{"compound": "Sn₆SeTe₅", "space_group": "No. 12", "method": "r2SCAN", "E_f [eV atom⁻¹]": -0.28}
{"compound": "Cu3Au-type PtCu₃", "experimental value": "formation enthalpy = -43.2 kJ/mol", "method": "LDA", "E_f [eV atom⁻¹]": -0.13}
{"compound": "Ag₃PdAl₃", "space_group": "No. 107", "method": "PBEsol", "E_f [eV atom⁻¹]": -0.30}
{"compound": "BaMgAu₂V₂O₈", "space_group": "No. 147", "method": "HSE06", "E_f [eV atom⁻¹]": -2.01}
{"compound": "Ru₃Al₅", "space_group": "No. 10", "method": "HSE06", "E_f [eV atom⁻¹]": -0.51}
{"compound": "CsRbScInO₄", "space_group": "No. 10", "method": "r2SCAN", "E_f [eV atom⁻¹]": -2.25}
{"compound": "BaCdTe₂", "space_group": "No. 119", "method": "SCAN+rVV10", "E_f [eV atom⁻¹]": -1.15}
{"compound": "Hf₂Nb₂C₃N", "space_group": "No. 47", "method": "PBEsol", "E_f [eV atom⁻¹]": -1.05}